First-principles data

compound	space group	case	theory	remark	net magnetization [Bohr magnetons per atom]	measured
CaCo4O8	R-3m	-	GGA-PBE	-	0.15	-
Ruddlesden–Popper Sr$_{4}$V$_{3}$O$_{10}$	-	(001) in-plane biaxial strain of +1%, no out-of-plane cell relaxation	GGA-PBE	-	0.15	-
MnZnO$_{3}$	R32, No. 155	(0001) biaxial strain, ε = +3%	DFT-LDA	-	0.00	-
RuScAl$_{2}$O$_{6}$	R3, No. 146	-	HSEsol	-	0.10	-
FeCoPtNi	Pmmm	-	r2SCAN meta-GGA	-	1.50	Fe0.25Co0.25Ni0.25Pt0.25 (alloy, Fm-3m): saturation moment per atom 1.456 μB (50 K, isothermal magnetization curve)
MnNiO$_{2}$	I4$_{1}$/amd, No. 141	-	AM05	-	1.49	-
anti-ThCr2Si2-type Er2BiO2	I4/mmm	at 4 GPa	GGA-PBEsol	-	1.14	-
RbNa$_{2}$Mn$_{2}$F$_{7}$	I4/mmm, No. 139	-	PBE+U	-	0.00	-
SrCo$_{6}$As$_{4}$	P-6m2, No. 187	-	GGA-PBE	-	0.04	-
RbMn$_{3}$F$_{10}$	Pmma, No. 51	-	r2SCAN meta-GGA	-	0.86	-
CoZn$_{3}$Cr$_{8}$O$_{16}$	C222, No. 21	-	PBE+U	-	0.11	-
Mn3PtN	P-4m2	-3.6% biaxial strain in the (001) plane	GGA-PBEsol	-	0.00	-
KFeV$_{2}$O$_{6}$	P4mm, No. 99	-	PBE+U	-	0.00	-
FePtB	Fmmm, No. 69	-	DFT-LDA	-	0.75	-
CoSi	Pmmn, No. 59	-	GGA-PBE	-	0.16	-
FeRuCo2Ni2	Pm	+2% uniaxial strain along [010], other dimensions held	GGA-PBE	-	1.16	-
cubic NiO	-	(001) biaxial strain, ε = -1.2%	WC	not the ground state; doubtful	0.83	-
CrCo3Tl2Se4	P-4m2	+3.6% shear strain between [110] and [001]	rev-vdW-DF2	doubtful	0.37	-
Mn$_{3}$ZnTe$_{4}$	P-43m, No. 215	constrained to the ZnCd$_{3}$Te$_{4}$ lattice	GGA-PBEsol	-	1.87	-
MgFe$_{3}$Se$_{4}$	P-4m2, No. 115	spins antiparallel between neighbouring (110) planes	DFT-LDA	-	0.00	-
Hf$_{2}$WVO$_{8}$	Cmmm, No. 65	-	BLYP	-	0.25	-
Pt$_{3}$Fe	Pm-3m, No. 221	constrained to the Pt$_{3}$Sn lattice	GGA-PBE	-	1.12	unstrained Fe0.25Pt0.75 (alloy, Fm-3m): saturation moment per atom 0.94 μB (4.2 K, magnetization)
NiTiCl6	R3	-1.5% biaxial strain in the (0001) plane	rev-vdW-DF2	-	0.25	-
WFe2	P63/mmc	-	revPBE	doubtful	0.37	-
ThCr2Si2-type Co₂PrSi₂	-	under biaxial strain of -1.6% in the (001) plane	GGA-PBE	doubtful: the cells may be in different spin or electronic states, so their differences needn't come from the stated change	0.42	-
MnFePt$_{6}$	P4/mmm, No. 123	constrained to the MnFeNi$_{6}$ lattice	GGA-PBEsol	-	0.89	-
Fe$_{2}$CoPt	Cmcm, No. 63	-	GGA-PBE	-	1.87	-
NaEuZn$_{2}$	P4/mmm, No. 123	pressurized to 1 GPa	WC	-	0.00	-
Ca$_{4}$MnV$_{3}$O$_{13}$	R3m, No. 160	-	r2SCAN meta-GGA	-	0.19	-
MoVS$_{4}$	P-6m2, No. 187	(0001) biaxial strain, ε = -0.5%	DFT-LDA	-	0.00	-
ilmenite-type MnNiO$_{3}$	-	-	GGA-PBE	-	0.20	saturation moment per atom 0.088 μB (298 K, room temperature, not ground state)
KLaFeTaO6	P4mm	on the lattice of KLaAlTaO6	HSE06 hybrid DFT	-	0.50	-